First-principles data

Compound  Space group  System  lab value  Method  Result
BaLi2SiTe3Se  Cm  -  -  vdW-DF2  electron effective mass m* 0.40 mₑ
copper zinc tin selenide  I-42m  ε_[110] = -2.4%, uniaxial  unstrained Cu2ZnSnSe4 (tetragonal (kesterite or stannite), I-4): band gap 0.93 eV (300 K, spectroscopic ellipsometry)  HISS  computed band-gap energy 1.19 eV
Cu2OSe  I-42d  -  -  HSE06  atomic volume 15.2 Å3/atom
Al2PSb  Pmc21  ε_[001] = -1.2%, uniaxial  -  LDA  computed band-gap energy 0.73 eV
PdPbF6  R-3  +2% biaxial strain in the (0001) plane  -  r2SCAN  c 14.96 Å; density ρ 5.608 g cm⁻³; average distance from each atom to its closest neighbor 1.986 Å; smallest first-neighbour distance of lead 2.458 Å; longest Pb–X distance (X = first-shell neighbor) 2.458 Å; out-of-plane strain ε⊥ for the (0001) orientation -1.410 %
PbInFeF6  P3m1  -  -  LDA+U  net magnetization 0.56 μ_B/atom
fcc metallic silver  -  +3% equibiaxial strain in (111), other strain components zero  -  PET-MAD-S 1.6 (machine-learned potential)  elastic strain energy 17.23 meV per atom; ⟨σ∥⟩ (tension positive) 4.799 GPa
BaAu2Ga2  I4/mmm  uniaxial strain ∥ [001]: +2.25%, transverse dimensions constant  -  PBEsol  computed band-gap energy 0.00 eV